Calculated properties

r2SCAN run on ordered Mg₀.₈Cd₀.₂S [I4̄m2] finished: shear modulus G = 20 GPa, Young modulus = 54 GPa
PBEsol run on Co2NiGaGe2 [Cmmm] finished: shear modulus G = 98 GPa, Young modulus = 246 GPa
r2SCAN run on AlB₂CoO₆ [P2/c] finished: shear modulus G = 157 GPa, Young modulus = 385 GPa
r2SCAN+rVV10 run on ordered InGaGe₀.₅Si₀.₅As₁.₅P₀.₅ [Cm] finished: shear modulus G = 42 GPa, Young modulus = 105 GPa
r2SCAN run on Cs2RbGaOS2 [P21/c] finished: shear modulus G = 9 GPa, Young modulus = 24 GPa
r2SCAN+U run on LiNi₄O₅ (lithium nickel oxide) [C2/m] finished: shear modulus G = 99 GPa, Young modulus = 252 GPa
r2SCAN+rVV10 run on Sr14Ge11N6 [Pmmn] finished: shear modulus G = 34 GPa, Young modulus = 84 GPa
r2SCAN run on Ag₃Mg₂O₃ (silver magnesium oxide) [R3̄m] finished: shear modulus G = 58 GPa, Young modulus = 153 GPa
r2SCAN+U run on LuCu6Ta7O22 [P2/c] finished: shear modulus G = 40 GPa, Young modulus = 114 GPa
r2SCAN run on AsK₂O₆Ta [Fm3̄m] finished: shear modulus G = 148 GPa, Young modulus = 357 GPa
r2SCAN run on P₂Si₃Zn [I4̄m2] finished: shear modulus G = 61 GPa, Young modulus = 151 GPa
r2SCAN+rVV10 run on AsGa₇N₈ [Cm] finished: shear modulus G = 78 GPa, Young modulus = 187 GPa
r2SCAN+rVV10 run on KTmS₂ (potassium thulium sulfide) [R3̄m] finished: shear modulus G = 34 GPa, Young modulus = 85 GPa
r2SCAN run on Ba₄LaO₄ (barium lanthanum oxide) [I4/m] finished: shear modulus G = 29 GPa, Young modulus = 72 GPa
r2SCAN+U run on AsMnO₆Sc [P312] finished: shear modulus G = 107 GPa, Young modulus = 271 GPa
PBEsol run on Zr₅ReOs₄ intermetallic [R3̄m] finished: shear modulus G = 105 GPa, Young modulus = 273 GPa
r2SCAN+rVV10 run on F₄HP [Cmcm] finished: shear modulus G = 7 GPa, Young modulus = 17 GPa
r2SCAN run on MgO [P63/mmc] finished: shear modulus G = 128 GPa, Young modulus = 305 GPa [measured: MgO (Fm-3m): shear modulus = 130.2 GPa (experimental value quoted from Sinogeikin and Bass), Young's modulus = 303.4 GPa (ceramic)]
r2SCAN run on ordered ScSe₀.₅S₀.₅ [R3m] finished: shear modulus G = 62 GPa, Young modulus = 154 GPa
r2SCAN+rVV10 run on K₂Nd₃SSe₂Te₂ [R3m] finished: shear modulus G = 26 GPa, Young modulus = 64 GPa
r2SCAN run on C₁₀Cs₆K₄Pd₃Pt₂ [C2/m] finished: shear modulus G = 14 GPa, Young modulus = 38 GPa
r2SCAN run on As₁₀Be₉CuLuMn₄ [Cm] finished: shear modulus G = 48 GPa, Young modulus = 121 GPa
r2SCAN+rVV10 run on Zn2InNS2 [Imm2] finished: shear modulus G = 39 GPa, Young modulus = 104 GPa
r2SCAN run on Ra3Ba3IrAu [R3] finished: shear modulus G = 5 GPa, Young modulus = 13 GPa
r2SCAN+U run on FeTi₆TaO₁₆ (iron titanium tantalum oxide) [C2/m] finished: shear modulus G = 116 GPa, Young modulus = 298 GPa
r2SCAN run on GeHfO₄ [Cmmm] finished: shear modulus G = 123 GPa, Young modulus = 315 GPa
r2SCAN run on ordered TaGe₀.₂₅Si₁.₇₅ [P6₂22] finished: shear modulus G = 153 GPa, Young modulus = 362 GPa
r2SCAN run on CoLaO₆Te [P6₃22] finished: shear modulus G = 56 GPa, Young modulus = 150 GPa
r2SCAN run on Al2CN [Pm] finished: shear modulus G = 92 GPa, Young modulus = 235 GPa
r2SCAN run on O₆Ra₃Te [P2₁/c] finished: shear modulus G = 30 GPa, Young modulus = 81 GPa
r2SCAN+rVV10 run on B₂BeC₄N₂ [P3̄m1] finished: shear modulus G = 327 GPa, Young modulus = 754 GPa
r2SCAN run on YZrIn intermetallic [P6₃/mmc] finished: shear modulus G = 48 GPa, Young modulus = 118 GPa